First-principles data

PBEsol gives neutral interstitial xenon in K₂CdPbO₄ (P2/m) (32-site supercell, all Δμ = 0 relative to the elemental phases) a defect formation enthalpy ΔH_f of 5.04 eV. HSE06 predicts that the (112̄0) surface plane of PdPbF₆ (R3̄m) (t_film = 7.3 Å) has a mean NN distance of 1.987 angstrom, a film thickness measured between the outermost atomic centers of 6.323 angstrom and a minimum atomic pair distance r_min of 1.870 angstrom. HSEsol gives a neutral vacancy on the platinum sublattice (next to 4 Fe, 6 Ni and 2 Pt) in Fe₂Pt₃Ni₃ (F222) (32-atom supercell) (remark: doubtful: the cells may be in different spin or electronic states, so their differences needn't come from the stated change) an electronic density of states near the Fermi level (within about 0.4 eV) of 0.232 states/eV per atom, a spin polarisation in the vicinity of the Fermi level of -17.49 % and a net spin magnetisation per cell of 44.05 Bohr magnetons. LDA gives a two-dimensional (2D) nanosheet of CdHgAsBr (Pmma) (1-layer) a computed E_g^dir of 1.379 eV. HSE06 gives Te substituting for At (site 1 of 4) in CdAt3 (C2) (1 in 24) (remark: doubtful: it includes the strain energy of another functional's geometry) a substitutional energy of 1.88 eV. rVV10 predicts that a sheet of SiTe (P-3m1) (1 layer) has a conduction band minimum below the vacuum level of 3.85 eV. HSE06 gives a neutral vacancy on the indium sublattice (site 4 of 7) in In₇AlP₇As (Pm) (32-atom supercell) (remark: doubtful) a net spin magnetisation per cell of 0.500 Bohr magnetons and a largest local spin magnetic moment μ_spin of 0.300 Bohr magnetons. HSE12s predicts that the (0001) surface of Pt3Sn (P63/mmc) (4.6 Å film) has a work function of 5.23 eV. optPBE-vdW gives Co₃NiB₄ (Cm) a formation energy from the elements of -0.31 eV atom⁻¹. r²SCAN+SOC gives the (110) surface plane of Ba₃Ag₄Sn₂ (C2/m) (t_film = 8.9 Å) a work function of 3.38 eV. HSE06 predicts that an indium atom occupying an aluminum lattice site in AlBP₂ (Pmn2₁) (1/8 substitution) has a substitutional energy of 1.42 eV. PET-OMAD-S (machine-learned potential) predicts that the (001) surface of Ba2Sr2Ca3 (P-1) (17.4 Å film) has a surface energy of 0.35 J m-2. HSE06 predicts that double perovskite Ca₂CrSbO₆ has a net magnetic moment μ of 0.30 Bohr magnetons per atom. In the lab, it shows a saturation moment per atom of 0.235 μB (polycrystal, 2 K, magnetization). HSE06 gives Hf4C2SiGe (P-6m2) (remark: doubtful: it includes the strain energy of another functional's geometry) a formation energy from the elements of -0.88 eV atom⁻¹. HSE06 predicts that the (010) surface plane of InAl₄PAs₄ (Cm) (t_film = 4.0 Å) has a surface energy of 0.62 J m-2. HSE06 gives Ag3PO4 (R3c) a computed maximum bandgap in the neighbourhood of the Fermi energy of 2.027 eV and a computed ε(lowest unoccupied) − ε(highest occupied) of 2.027 eV.